[DD-r2SCANH] tetragonal potassium aluminum indium telluride K₂AlInTe₄ (I4̄2m): calculated smallest direct gap = 2.672 eV
[HSE06] RbMg4SbBi2 (P4/mmm): calculated smallest direct gap = 1.313 eV
[B1WC] orthorhombic Ga₂AlN₂P (Imm2), under biaxial strain of +0.5% in the (100) plane: calculated smallest direct gap = 1.140 eV
[r2SCAN+D3(BJ)] rhombohedral TeO₃ (R3̄c): calculated smallest direct gap = 2.063 eV
[HSE06] NaCl-type MgSe, +3.6% strain applied along the [001] axis: calculated smallest direct gap = 3.245 eV [experimental value: unstrained MgSe (zinc blende, F-43m): band gap 4.05 eV (300 K)]
[LDA] orthorhombic Ga₃AlPAs₃ (Pmm2), (001)-plane biaxial strain: +1.5%, cell clamped out of plane: calculated smallest direct gap = 0.834 eV
[HSE06] monoclinic strontium cadmium mercury arsenide Sr₄CdHgAs₄ (Cm), (001)-plane biaxial strain: +1%, cell clamped out of plane: calculated smallest direct gap = 0.820 eV, strain energy = 2.013 meV/atom, average in-plane stress (tensile positive) = 1.084 GPa
[HSE06] rhombohedral Al₄C₃ (R3̄m), strained +3.38% in shear between [11̄00] and [0001]: calculated smallest direct gap = 2.909 eV
[GW (G₀W₀@r2SCAN)] beta-ZrMo₂O₈, +2% strain applied along the [100] axis: calculated smallest direct gap = 4.678 eV
[HSE06] CsLi2BiBr6 (R-3), +1% biaxial strain in the (10-10) plane: calculated smallest direct gap = 4.309 eV
[PBEsol] tetragonal GeSi₂ (I4₁/amd), at 0.5 GPa: calculated smallest direct gap = 0.350 eV
[DD-RSH-CAM] ScAl2N3 (I-4m2): calculated smallest direct gap = 4.291 eV
[LC-ωPBE] tetragonal aluminum antimonide AlSb (P4₂/mnm), -1% strain applied along the [110] axis: calculated smallest direct gap = 5.340 eV, strain energy = 0.906 meV/atom, σ (uniaxial, tension positive) = -0.581 GPa [experimental value: unstrained AlSb (F-43m): smallest direct gap 2.3 eV]
[WC] 2H-CuGaO₂ (P6₃/mmc): calculated smallest direct gap = 1.619 eV [experimental value: CuGaO2 (Pna21): band gap 1.47 eV (powder, diffuse reflectance absorption edge)]
[LDA] orthorhombic B₂NP (Pmc2₁), under biaxial strain of -3.6% in the (100) plane: calculated smallest direct gap = 0.630 eV
[HSE06] CdSb2PbO6 (R3): calculated smallest direct gap = 2.607 eV
[LDA] tetragonal ruthenium oxide RuO₄ (I4̄2m), at 6 GPa: calculated smallest direct gap = 1.942 eV
[DD-PBE0] Al5PSb4 (I-4), +2.4% biaxial strain in the (001) plane, other dimensions held: calculated smallest direct gap = 1.700 eV
[r2SCAN] InHI (Immm) (remark: doubtful: it relaxed to a cell whose proportions differ from the given one's by over 8%): calculated smallest direct gap = 2.377 eV
[WC] trigonal GaAl₃P₃As (P3m1): calculated smallest direct gap = 1.452 eV
[HISS] monoclinic GeSnSTe (C2/m): calculated smallest direct gap = 0.174 eV
[WC] orthorhombic scandium gallium nitride Sc₃GaN₄ (Pmmm), (010)-plane biaxial strain: +2.4%, cell clamped out of plane: calculated smallest direct gap = 0.499 eV
[GW (G₀W₀@HSE06)] rhombohedral calcium gallium titanium oxide CaGa₂TiO₆ (R3): calculated smallest direct gap = 5.820 eV
[HSE06] hexagonal tin cadmium selenide SnCdSe₂ (P6₃mc): calculated smallest direct gap = 1.709 eV